First-principles data

crystal & space group & case & method & remark & result & lab value \\
\hline
Al$_2$Si$_2$S$_5$O & Cm, No. 8 & - & PBEsol & doubtful & orientationally averaged effective hole mass (harmonic average) 0.572 m0 & - \\
SrLaAg$_2$As$_2$ & P$\bar{3}$m1, No. 164 & at the lattice parameters of SrLaAg$_2$Sb$_2$ & HSE06 & - & lowest zone-centre optic mode frequency (negative when imaginary) 58.66 1/cm & - \\
In$_3$GaSe$_2$S$_2$ & R3m, No. 160 & +1% isotropic strain within the (0001) plane & PBEsol+D3 & - & calculated electronic band gap 0.32 eV & - \\
CuNiGe$_3$O$_8$ & Cm, No. 8 & -2.25% isotropic strain within the (100) plane & PBEsol & - & lowest zone-centre optic mode frequency (negative when imaginary) 151.2 1/cm & - \\
Y$_6$BiO$_{12}$ & R$\bar{3}$, No. 148 & -2.4% [0001] uniaxial strain & PBEsol & - & V/N 13.6 Å^3/atom & - \\
MgZn$_3$Se$_2$Te$_2$ & P3m1, No. 156 & pressure: 2 GPa & r²SCAN & without LO-TO splitting & ω$_{max}$(Γ) 322 1/cm & - \\
Cr3Ga & Fm-3m & - & PBEsol & - & V/N 12.3 Å^3/atom & Cr3Ga (Pm-3n): volume = 12.58 Å³/atom (diffraction) \\
InAl$_5$As$_4$Sb$_2$ & P3m1, No. 156 & - & HSE06 & doubtful: the gap is so narrow that the bands may be inverted & orientationally averaged effective hole mass (harmonic average) 0.228 m0 & - \\
alpha-Ta2C & P-3m1 & - & PBEsol & - & intrinsic resistivity at 300 K 14.7 μΩ-cm & resistivity = 49 μΩ cm (293 K) \\
TiAlCo$_2$ & P4/mmm, No. 123 & - & r²SCAN & - & net spin moment 0.25 μB per atom & TiAlCo2 (Heusler): saturation moment per atom = 0.185 μB \\
Nb$_2$Ti$_3$Ir & R$\bar{3}$m, No. 166 & - & SevenNet-0 (machine-learned potential) & without LO-TO splitting & ω$_{max}$(Γ) 287 1/cm & - \\
Li$_2$TiN$_2$ & P$\bar{3}$m1, No. 164 & at the lattice parameters of Li$_2$HfN$_2$ & HSE06 & - & calculated electronic band gap 2.08 eV & - \\